First-principles data

Crystal & Symmetry & Case & Functional & Remark & Result & measured \\
\hline
Hf$_2$SSe$_3$ & P3m1 & neutral S vacancy defect, cell size N$_{atoms}$ = 24 & r²SCAN+D3(BJ) & doubtful: the moment doesn't fit the electron count, so bands are partly filled on this k-mesh & net spin magnetic moment per cell 1.73 μ_B; max. atomic spin moment m$_s$ 0.247 μ_B & - \\
ZrHg intermetallic & P4/mmm & substitutional Ti on the Zr site, 1/16 substitution & r²SCAN & - & length of lattice vector a 3.145 angstrom; cell parameter along the c axis 4.260 angstrom; ⟨d$_{NN}$⟩ (dopant site, 12-fold coordination) 3.069 angstrom; relative change in volume per atom -0.549 % & - \\
lanthanum yttrium tin oxide La$_2$Y$_4$Sn$_3$O$_2$ & I4/mmm & neutral Y antisite on the Sn site (8-fold site), cell size N$_{atoms}$ = 33 & HSE & doubtful: the average over energy may be far from the value at the Fermi level itself, and can even change the other way & electronic DOS in a window of about ±0.4 eV centered on the Fermi energy 0.651 states/eV per atom & - \\
RaCuB2O5 & C2 & neutral B vacancy, 27-atom cell & HSE & doubtful & calculated maximum gap around the Fermi energy 1.956 eV & - \\
cesium lithium zirconium fluoride CsLiZrF$_6$ & P312 & - & GGA-PBEsol & - & volume per atom 18.5 Å³/atom & - \\
yttrium indium oxide YInO$_3$ & Pnma & - & DFT-LDA & - & calculated maximum gap around the Fermi energy 2.761 eV; calculated energy gap between occupied and unoccupied states 2.761 eV & YInO3 (P63cm): band gap 3.8 eV (powder, diffuse reflectance edge) \\
FePt$_2$Au intermetallic & P4/mmm & (110) surface, slab thickness = 5.9 Å & r²SCAN & - & electronic DOS in a window of about ±0.2 eV centered on the Fermi energy 0.662 states/eV per atom; spin polarization P close to the Fermi level -54.96 %; max. atomic spin moment m$_s$ 3.458 μ_B & - \\
hafnium indium nitride Hf$_2$InN & R-3m & substitutional C on the N site, 1/7 substitution & GGA-PBEsol & - & ΔE$_{sub}$ 1.21 eV & - \\
Ag2CdSiS4 & Pmn21 & V substituting for Cd, 1 in 4 & HSE & - & length of lattice vector a 7.784 angstrom; unit cell dimension b 7.004 angstrom; cell parameter along the c axis 6.556 angstrom; ⟨d$_{NN}$⟩ (dopant site, 4-fold coordination) 2.469 angstrom; relative change in volume per atom -0.777 % & - \\
rutile MgF$_2$ & - & substitutional O on the F site, -1% (001) epitaxial strain, dopant fraction 1/16 & GGA-PBEsol & - & calculated maximum gap around the Fermi energy 4.926 eV; calculated energy gap between occupied and unoccupied states 1.229 eV & undoped MgF2 (P42/mnm): optical gap 11.8 eV (single crystal, approximate one-photon absorption edge) \\
Hf$_2$ZrS$_4$Se$_2$ & - & substitutional vanadium on the Zr site in a sheet, 1/4 substitution & GGA-PBEsol & - & VBM depth below vacuum 5.78 eV & - \\
In8As3Sb5 & Cm & Si substituting for As (site 2 of 3), 1 in 9 & DFT-LDA & doubtful: it includes the strain energy of another functional's geometry & ΔE$_{sub}$ 1.21 eV & - \\
NbVO5 & Pmn21 & Hf substituting for Nb, 25% Hf & r²SCAN & doubtful & cell parameter along the c axis 12.35 angstrom & - \\
(111)-oriented L12 Cu$_3$Zn surface & - & slab thickness = 4.2 Å & HSE & doubtful: the k-mesh, or the interpolation on it, may be too coarse & electronic DOS in a window of about ±0.2 eV centered on the Fermi energy 0.286 states/eV per atom & - \\
MgLa$_2$Sn$_9$ intermetallic & P4/mmm & substitutional As on the Sn site (site 3 of 4), 1/18 substitution & GGA-PBEsol & - & ΔE$_{sub}$ 0.08 eV & - \\
Zn$_4$Al$_3$ intermetallic & P6$_3$/m & - & GGA-PBEsol & - & electronic DOS in a window of about ±0.4 eV centered on the Fermi energy 0.354 states/eV per atom & - \\
La$_4$PdAg$_3$ intermetallic & P4/mmm & (110) surface, slab thickness = 5.3 Å & AM05 & - & electronic DOS in a window of about ±0.2 eV centered on the Fermi energy 1.415 states/eV per atom & - \\
yttrium aluminum silicide YAlSi & P31m & neutral Si vacancy defect (next to 3 Al and 6 Y), relative to the pure elements, supercell of 27 atoms & GGA-PBEsol & - & E$_{form}$ 2.27 eV & - \\
barium niobium oxide Ba$_2$Nb$_5$O$_9$ & P4/mmm & substitutional Ra on the Ba site, 1/4 substitution & r²SCAN & - & length of lattice vector a 4.184 angstrom; cell parameter along the c axis 12.28 angstrom; ⟨d$_{NN}$⟩ (dopant site, 12-fold coordination) 2.936 angstrom; relative change in volume per atom 0.558 % & - \\
cubic Laves phase ScIr$_2$ & - & neutral Sc vacancy defect, cell size N$_{atoms}$ = 24 & TPSS & - & electronic DOS in a window of about ±0.4 eV centered on the Fermi energy 0.798 states/eV per atom & - \\
barium lanthanum palladium phosphide BaLaPd$_2$P$_2$ & P-3m1 & (11-20) surface, slab thickness = 8.4 Å & r²SCAN & - & work function Φ 3.46 eV & - \\
Ti$_4$Mo intermetallic & P2$_1$/m & (010) surface, slab thickness = 8.7 Å & r²SCAN+SOC & - & electronic DOS in a window of about ±0.2 eV centered on the Fermi energy 1.313 states/eV per atom & - \\
indium bismuth oxide InBiO$_2$ & R-3m & (11-20) surface, slab thickness = 8.4 Å & HISS & - & work function Φ 3.92 eV & - \\
FeZn$_2$Al$_6$ intermetallic & P31m & - & r²SCAN & - & length of lattice vector a 7.085 angstrom; cell parameter along the c axis 3.021 angstrom & - \\
MnSbS2Cl & Pnma & (010) surface, 3.8 Å film & r²SCAN+rVV10 & not the ground state & net spin moment 1.00 μB per atom & - \\
Ga$_3$BN$_2$As$_2$ & Cm & neutral N antisite on the B site, cell size N$_{atoms}$ = 32 & mBEEF & - & electronic DOS in a window of about ±0.4 eV centered on the Fermi energy 0.090 states/eV per atom & - \\
hafnium zirconium titanium nitride Hf$_3$Zr$_2$Ti$_2$N$_7$ & C2/m & - & OFR2 & - & electronic DOS in a window of about ±0.4 eV centered on the Fermi energy 0.397 states/eV per atom & - \\
MnNi3Ga2 & P-3m1 & (10-10) surface, 7.0 Å film & r²SCAN & - & specific surface energy 1.80 J/m² & - \\
HgSn$_3$SbAs & P2$_1$/m & - & BEEF-vdW & doubtful: it includes the strain energy of another functional's geometry & formation enthalpy 0.09 eV/atom & - \\
YIrAsO & P4/nmm & substitutional Rh on the Ir site, 1/8 substitution & r²SCAN & - & length of lattice vector a 4.004 angstrom; cell parameter along the c axis 8.154 angstrom; ⟨d$_{NN}$⟩ (dopant site, 4-fold coordination) 2.450 angstrom; relative change in volume per atom -0.047 % & - \\
NbMo$_3$ intermetallic & Fm-3m & - & SevenNet-0 (machine-learned potential) & - & formation enthalpy -0.14 eV/atom & - \\
Cu$_2$SiSSe$_2$ & Cmc2$_1$ & - & GGA-PBEsol & - & electron band mass 0.13 mₑ & - \\